BiMgTl in #129 / MS2 / cell volume per atom 29.3 Å3/atom
LiGaSi in F-43m / LAK / cell volume per atom 17.2 Å3/atom [experimental value: volume = 18.83 Å³/atom (diffraction)]
CuW3 in #221 / EAM (force field) / cell volume per atom 16.1 Å3/atom
MoW2 in #164 / DFT (PBE) / cell volume per atom 15.9 Å3/atom
AlLaGe in #109, at 0.5 GPa / PET-OMat-S (machine-learned potential) / cell volume per atom 23.5 Å3/atom [experimental value: AlLaGe (I41md) at ambient pressure: volume = 23.23 Å³/atom (diffraction)]
HfTiN2 in R3m / PET-MAD-S 1.6 (machine-learned potential) / cell volume per atom 13.3 Å3/atom
perovskite MgKH3, -1.5% uniaxial strain along [111] / PBE+D3(BJ) / cell volume per atom 12.2 Å3/atom [experimental value: unstrained MgKH3 (Pm-3m): volume = 13.04 Å³/atom (diffraction)]
cooperite (PtS) / DFT (PBE) / cell volume per atom 19.1 Å3/atom [experimental value: volume = 18.36 Å³/atom (diffraction)]
LaKS2 in #166 / DFT-LDA / cell volume per atom 27.3 Å3/atom [experimental value: volume = 28.79 Å³/atom (300 K, diffraction)]
rock-salt TaC in #225, +2.4% uniaxial strain along [001] / r2SCAN meta-GGA / cell volume per atom 11.3 Å3/atom [experimental value: unstrained TaC (Fm-3m): volume = 11.04 Å³/atom (diffraction)]
3C-SiC in F-43m, -3% uniaxial strain along [001] / DFT-LDA / cell volume per atom 10.0 Å3/atom [experimental value: unstrained SiC (F-43m): volume = 10.35 Å³/atom (diffraction)]
WRe in Pm-3m / SevenNet-l3i5 (machine-learned potential) / cell volume per atom 15.5 Å3/atom
YB6 in #221, at 7.5 GPa / r2SCAN meta-GGA / cell volume per atom 9.4 Å3/atom
wurtzite InN, +1% uniaxial strain along [0001] / PET-OMat-S (machine-learned potential) / cell volume per atom 16.2 Å3/atom [experimental value: unstrained InN (P63mc): volume = 15.39 Å³/atom (diffraction)]
fcc Cu / DFT (PBEsol) / cell volume per atom 11.3 Å3/atom [experimental value: volume = 11.49 Å³/atom (180 K, diffraction)]
2H delafossite AlAgO2 / r2SCAN meta-GGA / cell volume per atom 11.0 Å3/atom [experimental value: volume = 11.09 Å³/atom (diffraction)]
zinc-blende BeSe in #216 / DFT-LDA / cell volume per atom 16.4 Å3/atom
Li2O in Fm-3m, at 9 GPa / DFT-LDA / cell volume per atom 7.3 Å3/atom [experimental value: Li2O (Fm-3m) at ambient pressure: volume = 8.26 Å³/atom (diffraction)]
zinc-blende InP in F-43m, at 1.5 GPa / DFT-LDA / cell volume per atom 24.2 Å3/atom [experimental value: InP (F-43m) at ambient pressure: volume = 25.27 Å³/atom (diffraction)]
Pd in Fm-3m, +0.75% biaxial strain in the (001) plane / PET-OMat-S (machine-learned potential) / cell volume per atom 15.4 Å3/atom [experimental value: unstrained Pd (Fm-3m): volume = 14.71 Å³/atom (diffraction)]
fluorite-type Ga2Au, +2.4% uniaxial strain along [001] / DFT (PBEsol) / cell volume per atom 18.8 Å3/atom [experimental value: unstrained Ga2Au (Fm-3m): volume = 18.57 Å³/atom (diffraction)]
YKTe2 in #166 / DFT (PBEsol) / cell volume per atom 34.3 Å3/atom
Al3P2N in #36 / PET-OMAD-S (machine-learned potential) / cell volume per atom 16.3 Å3/atom
bcc Li / DFT-LDA / cell volume per atom 19.0 Å3/atom [experimental value: volume = 21.61 Å³/atom (293 K, diffraction)]